Computed values

| crystal | symmetry | system | experiment | theory | remark | result |
|---|---|---|---|---|---|---|
| Fe<sub>6</sub>Co<sub>6</sub>PtNi | P4mm | - | - | PET-OMat-S (machine-learned potential) | - | volume 11.7 Å³ per atom |
| ScInN<sub>2</sub> | R-3m | - | - | GW (G0W0 from PBE) | - | computed smallest direct gap 3.367 eV |
| Ir<sub>5</sub>PdGe<sub>2</sub>Si | Amm2 | - | - | PBE | - | DOS within ~0.2 eV of E<sub>F</sub> 0.922 states/eV per atom |
| Ba<sub>2</sub>SrO<sub>3</sub> | P-3m1 | - | - | PBEsol | - | elastic modulus C<sub>13</sub> 55.05 GPa; elastic modulus C<sub>33</sub> 143.7 GPa; elastic modulus C<sub>44</sub> 51.38 GPa |
| Ge<sub>9</sub>Si | R3m | -1% uniaxial strain along [11-20] | - | Tersoff (force field) | - | strain energy 1.036 meV per atom; uniaxial normal stress (compression negative) -1.459 GPa |
| La3AlO6 | P3m1 | - | - | PBE | - | computed E<sub>gap</sub> 2.61 eV |
| Al<sub>6</sub>PAs<sub>2</sub>Sb<sub>3</sub> | P3m1 | +2.25% biaxial strain in the (0001) plane | - | PBEsol | - | unit-cell edge length a 4.257 Å; c-axis lattice parameter 20.20 Å; volumetric mass density 3.708 g/cm^3; average nearest-neighbor distance 2.528 Å; shortest bond length from As to its first coordination sphere 2.466 Å; largest As–ligand distance in the first coordination shell 2.561 Å |
| In<sub>2</sub>AlP<sub>3</sub> | I-4m2 | - | - | HSE06@PBE | - | computed smallest direct gap 2.092 eV |
| cubic perovskite CsCdCl<sub>3</sub> | - | +3% biaxial strain in the (001) plane, other dimensions held | - | LDA | - | strain energy 12.35 meV per atom; average in-plane normal stress (+ tensile, − compressive) 2.571 GPa |
| MoW<sub>3</sub>S<sub>8</sub> | R3m | - | Mo0.25W0.75S2 (alloy, P63/mmc): optical gap 1.9 eV (1 layer, reflectance contrast at room temperature) | GLLB-SC | - | computed smallest direct gap 2.036 eV |
| Au<sub>2</sub>In<sub>2</sub>SeS<sub>3</sub> | C2 | - | - | PET-MAD-S 1.6 (machine-learned potential) | - | formation enthalpy -0.45 eV/atom |
| ZrTiNbN<sub>3</sub> | Imm2 | -0.8% biaxial strain in the (001) plane | - | CHGNet 0.3.0 (machine-learned potential) | - | strain energy 0.849 meV per atom; average in-plane normal stress (+ tensile, − compressive) -1.633 GPa |
| orthorhombic GeS | Pnma | - | hole mass 1.59 m_e (orthorhombic layered, along b, 77 K, ARPES) | rVV10 | doubtful | orientationally averaged effective hole mass (harmonic average) 0.511 m₀ |
| WMoSe<sub>4</sub> | - | 2D sheet, -0.8% biaxial strain in its plane | - | HSE06@PBE | - | computed E<sub>gap</sub> 2.03 eV |
| TiTaRu<sub>2</sub> | P4/mmm | +3% shear strain between [100] and [001] | - | PET-MAD-S 1.6 (machine-learned potential) | - | strain energy 3.756 meV per atom; tangential stress 2.594 GPa |
| ZnCd<sub>2</sub>S<sub>2</sub>Se | P3m1 | - | - | MACE-MPA-0 (machine-learned potential) | - | volume 25.5 Å³ per atom |